Calculated properties

formula, space group, system, observed, functional, remark, computed direct band gap [eV]
FeI2, P-3m1, -, -, HSE06+D3, D3 may have made this false, 2.29
FeTe₂O₅Br, P2₁/c, -, -, PBE+D3, D3 may have made this false, 1.00
Sn₃HgCs₂Se₈, P2₁2₁2₁, -, band gap = 1.96 eV (orthorhombic), vdW-DF2, -, 0.68
LiH₃Se₂O₆, Pc, -, "optical gap = 4.9 eV (single crystal, 298 K, approximate value, optical absorption edge)", GGA-PBEsol, -, 4.40
Dy2S3, Pnma, on the r2SCAN structure, band gap = 1.77 eV (orthorhombic), LC-ωPBE, 4f levels left out, 6.14
calomel (HgCl), -, cell and ions relaxed in r2SCAN+rVV10, -, PBE0, -, 4.60
Ba3Er2P4S16, Pbcn, -, -, r²SCANh, 4f levels left out, 3.42
spinel Sc₂CdS₄, -, r2SCAN-optimized structure, "optical gap = 2.3 eV (spinel, optical absorption)", QSGW, -, 2.87
CdCu₂SiS₄, Pmn2₁, r2SCAN-optimized structure, "optical gap = 2.52 eV (at an unstated temperature, by diffuse reflectance spectroscopy)", HSE06 with spin-orbit coupling, -, 2.33
PbBiO2Cl, Cmcm, on the r2SCAN structure, "optical gap = 2.45 eV (at an unstated temperature, by diffuse reflectance, on a powder)", LC-ωPBE, -, 7.72
Sr₄V₂O₂₁Se₆, Fdd2, r2SCAN-optimized structure, "band gap = 2.66 eV (powder, UV-vis diffuse reflectance)", CAM-B3LYP, -, 7.30
K₃B₆O₁₀Cl, R3m, r2SCAN-optimized structure, -, QSGW with the vertex, -, 9.87
B1 RbF, -, r2SCAN-optimized structure, band gap = 10.3 eV, an optimally tuned hybrid with spin-orbit coupling, -, 10.88
MoVO₅, P4/n, -, band gap = 1.6 eV (photoacoustic spectroscopy), SCAN, -, 1.37
VOCl, Pmmn, at the r2SCAN+U+rVV10 geometry, "optical gap = 2.1 eV (roughly, at an unstated temperature, by optical absorption, on thin flakes)", r²SCANh, -, 2.36
CuInTe2, I-42d, on the r2SCAN+rVV10 structure, "band gap = 0.95 eV (chalcopyrite, 298 K)", mTASK, -, 1.06